Computed values

Ca2Pt3AgAl4 in P-4m2 | DFT (r2SCAN) | electric field gradient V_zz at Ca 1.41 ×10²¹ V/m² | η_Q(Ca) 0.28 | magnitude of e²qQ/h at the Ca site 1.39 MHz | highest nuclear quadrupole resonance frequency of calcium 0.295 MHz | electric field gradient V_zz at Ag 8.24 ×10²¹ V/m² | η_Q(Ag) 0.00
BaCuSb2 in P4/nmm | r²SCAN+rVV10 | electric field gradient V_zz at Ba -1.39 ×10²¹ V/m² | η_Q(Ba) 0.00 | magnitude of e²qQ/h at the Ba site 7.93 MHz | highest nuclear quadrupole resonance frequency of barium 3.96 MHz | electric field gradient V_zz at Cu -0.36 ×10²¹ V/m² | η_Q(Cu) 0.00
Sr6ZnNb2O12 in C2/m | DFT (r2SCAN) | electric field gradient V_zz at Zn -1.23 ×10²¹ V/m² | η_Q(Zn) 0.21 | magnitude of e²qQ/h at the Zn site 3.63 MHz | highest nuclear quadrupole resonance frequency of zinc 1.08 MHz | electric field gradient V_zz at Nb 1.86 ×10²¹ V/m² | η_Q(Nb) 0.25
Sc3Ga2Ge3 in I4cm | DFT (r2SCAN) | electric field gradient V_zz at Ga 1.90 ×10²¹ V/m² | η_Q(Ga) 0.42 | magnitude of e²qQ/h at the Ga site 7.86 MHz | highest nuclear quadrupole resonance frequency of gallium 4.04 MHz
TlLaO in P4/nmm | DFT (r2SCAN) | electric field gradient V_zz at O 0.60 ×10²¹ V/m² | η_Q(O) 0.00 | magnitude of e²qQ/h at the O site 0.372 MHz | highest nuclear quadrupole resonance frequency of oxygen 0.112 MHz
BaSrMnTe3 in Pnma | r²SCAN+rVV10 | electric field gradient V_zz at Ba -4.07 ×10²¹ V/m² | η_Q(Ba) 0.53 | magnitude of e²qQ/h at the Ba site 23.2 MHz | highest nuclear quadrupole resonance frequency of barium 12.1 MHz | electric field gradient V_zz at Sr -1.63 ×10²¹ V/m² | η_Q(Sr) 0.45
BaHfSe3 in C2/c | r²SCAN+rVV10 | electric field gradient V_zz at Ba 4.98 ×10²¹ V/m² | η_Q(Ba) 0.73 | magnitude of e²qQ/h at the Ba site 28.4 MHz | highest nuclear quadrupole resonance frequency of barium 15.4 MHz | electric field gradient V_zz at Hf -12.8 ×10²¹ V/m² | η_Q(Hf) 0.47
C6H4CuNO2 in Fdd2 | r²SCAN+rVV10 | electric field gradient V_zz at N -5.77 ×10²¹ V/m² | η_Q(N) 0.16 | magnitude of e²qQ/h at the N site 2.85 MHz | highest nuclear quadrupole resonance frequency of nitrogen 2.25 MHz | electric field gradient V_zz at Cu -10.5 ×10²¹ V/m² | η_Q(Cu) 0.36
ScTi2In in Ama2 | DFT (r2SCAN) | electric field gradient V_zz at Sc -0.98 ×10²¹ V/m² | η_Q(Sc) 0.45 | magnitude of e²qQ/h at the Sc site 5.23 MHz | highest nuclear quadrupole resonance frequency of scandium 1.10 MHz | electric field gradient V_zz at In 0.37 ×10²¹ V/m² | η_Q(In) 0.17
V2MoRh in P4/mmm | DFT (r2SCAN) | electric field gradient V_zz at V 1.57 ×10²¹ V/m² | η_Q(V) 0.64 | magnitude of e²qQ/h at the V site 1.98 MHz | highest nuclear quadrupole resonance frequency of vanadium 0.406 MHz | electric field gradient V_zz at Mo -7.94 ×10²¹ V/m² | η_Q(Mo) 0.00
RbAg4Cl7 in Immm | r²SCAN+rVV10 | electric field gradient V_zz at Rb -0.91 ×10²¹ V/m² | η_Q(Rb) 0.18 | magnitude of e²qQ/h at the Rb site 2.95 MHz | highest nuclear quadrupole resonance frequency of rubidium 1.48 MHz
NaNbO3 in Pna21 | DFT (r2SCAN) | electric field gradient V_zz at Na -0.63 ×10²¹ V/m² | η_Q(Na) 0.79 | magnitude of e²qQ/h at the Na site 1.59 MHz | highest nuclear quadrupole resonance frequency of sodium 0.871 MHz | electric field gradient V_zz at Nb 2.59 ×10²¹ V/m² | η_Q(Nb) 0.59; vs measured: NaNbO3 (Pmc21): quadrupole coupling 2.1 MHz (for Na, for ²³Na, the larger of two sites, by nuclear magnetic resonance, on a sample made by solid-state synthesis), field gradient asymmetry 0.7 (for Nb, give or take 0.1, by nuclear magnetic resonance)
YInAl in P-6m2 | DFT (r2SCAN) | electric field gradient V_zz at Y -4.34 ×10²¹ V/m² | η_Q(Y) 0.00 | electric field gradient V_zz at In 8.65 ×10²¹ V/m² | η_Q(In) 0.00 | magnitude of e²qQ/h at the In site 161 MHz | highest nuclear quadrupole resonance frequency of indium 26.9 MHz
YCm5N6 in C2/m | DFT (r2SCAN) | electric field gradient V_zz at Y 0.16 ×10²¹ V/m² | η_Q(Y) 0.82
NaMg(SO4)F·2H2O in P21/m | DFT (r2SCAN) | electric field gradient V_zz at F 3.28 ×10²¹ V/m² | η_Q(F) 0.58
La3AgSi2 in Pnma | DFT (r2SCAN) | electric field gradient V_zz at Ag 17.4 ×10²¹ V/m² | η_Q(Ag) 0.11
Ti2VO5(OH) in P2_1/c | r²SCAN+U | electric field gradient V_zz at V -8.85 ×10²¹ V/m² | η_Q(V) 0.24 | magnitude of e²qQ/h at the V site 11.1 MHz | highest nuclear quadrupole resonance frequency of vanadium 2.37 MHz | electric field gradient V_zz at H 3.74 ×10²¹ V/m² | η_Q(H) 0.02
Fe4Ir in I4/m | DFT (r2SCAN) | electric field gradient V_zz at Fe -0.37 ×10²¹ V/m² | η_Q(Fe) 0.60
CaRh3Sn2 in P6mm | DFT (r2SCAN) | electric field gradient V_zz at Ca 5.07 ×10²¹ V/m² | η_Q(Ca) 0.00 | magnitude of e²qQ/h at the Ca site 5.00 MHz | highest nuclear quadrupole resonance frequency of calcium 1.07 MHz | electric field gradient V_zz at Rh 4.72 ×10²¹ V/m² | η_Q(Rh) 0.66
LiHoP4O12 in C2/c | DFT (r2SCAN) | electric field gradient V_zz at Li -0.177 ×10²¹ V/m² | η_Q(Li) 0.30 | magnitude of e²qQ/h at the Li site 0.171 MHz | highest nuclear quadrupole resonance frequency of lithium 0.087 MHz
La2Sc3Si4 in Pnma | DFT (r2SCAN) | electric field gradient V_zz at La 10.5 ×10²¹ V/m² | η_Q(La) 0.49 | magnitude of e²qQ/h at the La site 52.5 MHz | highest nuclear quadrupole resonance frequency of lanthanum 11.0 MHz
SrHo2S4 in Pnma | DFT (r2SCAN) | electric field gradient V_zz at Sr -0.056 ×10²¹ V/m² | η_Q(Sr) 0.55 | magnitude of e²qQ/h at the Sr site 0.412 MHz | highest nuclear quadrupole resonance frequency of strontium 0.067 MHz
YCuGa in C2/m | DFT (r2SCAN) | electric field gradient V_zz at Ga 6.01 ×10²¹ V/m² | η_Q(Ga) 0.36 | magnitude of e²qQ/h at the Ga site 24.9 MHz | highest nuclear quadrupole resonance frequency of gallium 12.7 MHz
NiRuRh2 in Pmmm | DFT (r2SCAN) | electric field gradient V_zz at Ni 2.85 ×10²¹ V/m² | η_Q(Ni) 0.56 | magnitude of e²qQ/h at the Ni site 11.1 MHz | highest nuclear quadrupole resonance frequency of nickel 5.86 MHz | electric field gradient V_zz at Ru 1.19 ×10²¹ V/m² | η_Q(Ru) 0.35